DFT results

## zinc tin diphosphide (ZnSnP2) (space group P-4m2), (001) biaxial strain, ε = +2%
HSEsol results
calculated band gap E_g: 1.10 eV
measured: ZnSnP2 (chalcopyrite, I-42d): band gap 1.45 eV (300 K, direct, undoped)

## hexagonal chromium disilicide, under uniaxial strain of +4.5% in the [11-20] direction
GW (G₀W₀@HSE06) results
calculated band gap E_g: 0.66 eV
measured: unstrained CrSi2 (C40, P6222): band gap 0.35 eV (thermal gap, resistivity and Hall effect)

## Ca3AlGa2Si2NbO14 (space group C2), under uniaxial strain of -0.5% in the [100] direction
sX-LDA results
calculated band gap E_g: 5.24 eV

## InSb3SSe5 (space group Cm)
GW (G₀W₀@HSE06) results
calculated band gap E_g: 0.95 eV

## zinc carbodiimide (ZnCN2) (space group R-3m)
HSE06 results
calculated band gap E_g: 3.41 eV
measured: ZnCN2 (I-42d): band gap 4.32 eV (indirect gap)

## nickel monogermanide (NiGe) (space group P4/nmm), (110) biaxial strain, ε = -4.5%
HISS results
calculated band gap E_g: 0.00 eV

## BaSrBi2O2Te3 (space group Cm)
HSE12s results
calculated band gap E_g: 1.60 eV

## SbSO (space group I4/mmm)
mBEEF results
remark: doubtful: the gap is so narrow that the bands may be crossed or inverted
calculated band gap E_g: 0.14 eV